alpha-ruthenocene (C10H10Ru)
functional: r²SCAN50
theoretical lowest direct band-gap energy E_dir: 8.440 eV

K4CuAgSbBi (#8), uniaxial strain ∥ [001]: +1.5%, transverse dimensions constant
functional: DFT-HSE06
theoretical lowest direct band-gap energy E_dir: 1.755 eV

Cs2CoSeSF (#8), under uniaxial strain of +2% in the [11-20] direction
functional: DFT-HSE06
theoretical lowest direct band-gap energy E_dir: 1.962 eV
E_strain: 2.155 meV/atom
stress along the uniaxial loading direction (positive for tension): 1.468 GPa

C20H10N2 (#2)
functional: rVV10
theoretical lowest direct band-gap energy E_dir: 0.876 eV

zinc hexafluorotitanate (#148)
functional: DFT-HSE06
theoretical lowest direct band-gap energy E_dir: 6.431 eV

Cd2Mg6S5Te3 (P3m1)
functional: DFT-HSE06
theoretical lowest direct band-gap energy E_dir: 1.381 eV
orientationally averaged effective hole mass (harmonic average): 0.379 mₑ

Zr4Rh4SbAs3 (#215), under uniaxial strain of -0.75% in the [001] direction
functional: DFT-r2SCAN
theoretical lowest direct band-gap energy E_dir: 1.417 eV

Fe2TeSeS2 (#6), at a pressure of 12 GPa
functional: DFT-HSE06
remark: doubtful
theoretical lowest direct band-gap energy E_dir: 0.703 eV

C4H20Al4Cl2P2O6 (#2)
functional: HSE06+D3
theoretical lowest direct band-gap energy E_dir: 3.184 eV

PbZrSe3 (Amm2)
functional: DFT-HSE06
theoretical lowest direct band-gap energy E_dir: 1.591 eV

tungsten trioxide (#221), at a pressure of 20 GPa
functional: DFT-HSE06
theoretical lowest direct band-gap energy E_dir: 2.981 eV
lab value: WO3 (P21/c) at ambient pressure: smallest direct gap = 3.5 eV (direct optical gap, photoelectrochemical)

B6P5As (Cm)
functional: DFT-HSE06
theoretical lowest direct band-gap energy E_dir: 2.072 eV
orientationally averaged effective hole mass (harmonic average): 0.282 mₑ

C14H10 (P21), at 3 GPa
functional: r²SCANh
theoretical lowest direct band-gap energy E_dir: 3.261 eV

Sc4Tl4Te7Se (R3m)
functional: r²SCANh
theoretical lowest direct band-gap energy E_dir: 1.055 eV

SnSe (P63mc)
functional: r²SCAN+rVV10
theoretical lowest direct band-gap energy E_dir: 0.194 eV
lab value: SnSe (orthorhombic, Pnma): smallest direct gap = 1.2 eV (300 K)

RbBr (R3m)
functional: HISS
theoretical lowest direct band-gap energy E_dir: 5.747 eV
orientationally averaged effective hole mass (harmonic average): 1.652 mₑ
lab value: RbBr (Fm-3m): band gap = 7.7 eV (single crystal)

mercuric chloride (#62), biaxially strained by +1.5% in the (100) plane
functional: HSE06+D3
theoretical lowest direct band-gap energy E_dir: 4.406 eV
E_strain: 0.584 meV/atom
average in-plane stress (σ_xx + σ_yy)/2 (tensile > 0): 0.247 GPa
lab value: unstrained HgCl2 (Pnma): band gap = 4.4 eV

Pb4SO3 (#215), in the Ba4SO3 lattice
functional: DFT-HSE06
theoretical lowest direct band-gap energy E_dir: 1.054 eV

MgZnSSe (#6)
functional: evGW0@r²SCAN
theoretical lowest direct band-gap energy E_dir: 3.816 eV

C14H16Cl2N2O6 (#2), biaxially strained by +2.4% in the (100) plane
functional: rev-vdW-DF2
theoretical lowest direct band-gap energy E_dir: 1.427 eV

CdZn3S3Se (#8), in the MgZn3S3Se lattice
functional: GW (G0W0@HSE06)
theoretical lowest direct band-gap energy E_dir: 3.224 eV

10H-ZnS (P63mc)
functional: PBEsol+D3
theoretical lowest direct band-gap energy E_dir: 2.223 eV
lab value: ZnS (zinc blende, F-43m): band gap = 3.68 eV (direct, bulk)

Pb3CdSSe3 (#44), under uniaxial strain of +1% in the [100] direction
functional: DFT-HSE06
theoretical lowest direct band-gap energy E_dir: 1.575 eV
orientationally averaged effective hole mass (harmonic average): 0.228 mₑ

AlAu3O6 (#2)
functional: DFT-HSE06
theoretical lowest direct band-gap energy E_dir: 2.628 eV

coesite (SiO2) (C2/c)
functional: evGW@r²SCAN
theoretical lowest direct band-gap energy E_dir: 9.839 eV
lab value: SiO2 (P42/mnm): optical gap = 8.75 eV (single crystal, 290 K, optical absorption threshold)

MgCdSe2 (Amm2)
functional: vdW-DF-cx
theoretical lowest direct band-gap energy E_dir: 1.454 eV

magnesium telluride (#136), under uniaxial strain of -0.5% in the [100] direction
functional: DFT-HSE06
theoretical lowest direct band-gap energy E_dir: 3.282 eV
median optical transition energy: 6.050 eV
E_strain: 0.018 meV/atom
stress along the uniaxial loading direction (positive for tension): -0.038 GPa
lab value: unstrained MgTe (F-43m): band gap = 3.6 eV

Mg3Cd2Zn3O8 (Cm), at 12 GPa
functional: GLLB-SC
theoretical lowest direct band-gap energy E_dir: 2.110 eV

ZnCdTe2 (#115), under uniaxial strain of +3% in the [110] direction
functional: RS-DDH
theoretical lowest direct band-gap energy E_dir: 1.479 eV

C4Br2F6Te (#15), in the C4Cl2F6Te lattice
functional: HSE06+D3(BJ)
theoretical lowest direct band-gap energy E_dir: 3.585 eV
orientationally averaged effective hole mass (harmonic average): 1.774 mₑ

Cd6S3SeTe2 (Cm)
functional: r²SCANh
theoretical lowest direct band-gap energy E_dir: 1.244 eV

TeSe2 (#5)
functional: rVV10
theoretical lowest direct band-gap energy E_dir: 0.383 eV